Simulation summary

r2SCAN+rVV10 predicts that Cs2Sr2BiSb (P4mm) has a V/N of 48.1 Å³/atom.

r2SCAN meta-GGA predicts that Mg2MnCr3S8 (R-3m) has a V/N of 19.0 Å³/atom.

r2SCAN+U gives NaBi2FeO6 (R3) a V/N of 13.5 Å³/atom.

r2SCAN meta-GGA predicts that GaPd2Mg2Sc5 (P4/mbm, tetragonal) has a V/N of 21.3 Å³/atom.

r2SCAN+rVV10 gives Rb2Tl3NpS6 (C2/m) a V/N of 29.6 Å³/atom.

r2SCAN meta-GGA gives AlInTl2F6 (R-3, rhombohedral) a V/N of 16.9 Å³/atom.

r2SCAN meta-GGA gives Ag2FeZr6 (P-62m, hexagonal) a V/N of 20.4 Å³/atom.

r2SCAN meta-GGA gives Be2ZnNa2O4 (C2/m, monoclinic) a V/N of 9.9 Å³/atom.

r2SCAN+rVV10 gives C6H18N4O4 (P21/c, monoclinic) a V/N of 7.9 Å³/atom. Measurements on it find a volume of 8.65 Å³/atom (298 K, diffraction).

r2SCAN meta-GGA gives Pd7Bi2SbAs2 (I4/mmm) a V/N of 20.0 Å³/atom.

r2SCAN+rVV10 predicts that Ba8P3NBr4 (R-3m, rhombohedral) has a V/N of 34.9 Å³/atom.

r2SCAN+U predicts that RbBa2Ni2F9 (R3m) has a V/N of 14.5 Å³/atom.

r2SCAN+rVV10 gives In2Se5 (C2/c) a V/N of 27.7 Å³/atom.

r2SCAN meta-GGA gives Sr2Ge3 (Cmcm) a V/N of 27.2 Å³/atom.

r2SCAN meta-GGA predicts that Ni2ZrGe2 (P4/nmm, tetragonal) has a V/N of 14.6 Å³/atom.

r2SCAN meta-GGA predicts that Au2Co3Ta2 (R-3m, rhombohedral) has a V/N of 15.0 Å³/atom.

r2SCAN meta-GGA predicts that Zn2Cu9La3 (Immm, orthorhombic) has a V/N of 17.2 Å³/atom.

r2SCAN meta-GGA gives LaYAc2O6 (P21/c) a V/N of 17.1 Å³/atom.

r2SCAN meta-GGA gives Tc2Ru5Ir (Amm2) a V/N of 13.7 Å³/atom.

r2SCAN+rVV10 predicts that BeLi4Br6 (Cc, monoclinic) has a V/N of 24.1 Å³/atom.

r2SCAN meta-GGA gives InZrMg (P63/mmc, hexagonal) a V/N of 21.6 Å³/atom.

r2SCAN meta-GGA gives In5AuPd6 (Immm, orthorhombic) a V/N of 17.2 Å³/atom.

r2SCAN meta-GGA gives MgIn12Sn3 (P4/mmm) a V/N of 26.1 Å³/atom.

r2SCAN+rVV10 predicts that NH4SnBr3 (ammonium tin tribromide) (R3, rhombohedral) has a V/N of 21.9 Å³/atom.

r2SCAN+U predicts that alluaudite-type KCu4As3O12 has a V/N of 12.4 Å³/atom.

r2SCAN+U gives Pu3HgK4O12 (P-1, triclinic) a V/N of 15.5 Å³/atom.

r2SCAN meta-GGA gives Ir6Hf3Si5 (Pmmn, orthorhombic) a V/N of 15.1 Å³/atom.

r2SCAN meta-GGA gives Zn3Ag (Cmcm, orthorhombic) a V/N of 14.9 Å³/atom.

r2SCAN+U gives TlCeBr4 (C2/c) a V/N of 38.2 Å³/atom.

r2SCAN meta-GGA predicts that MoNb2TaTi (P21/m, monoclinic) has a V/N of 17.2 Å³/atom.

r2SCAN+rVV10 predicts that Pu2PaThAs4 (P2/m, monoclinic) has a V/N of 25.4 Å³/atom.

r2SCAN+rVV10 gives C32H30Fe2N4O2 (P-1, triclinic) a V/N of 8.7 Å³/atom.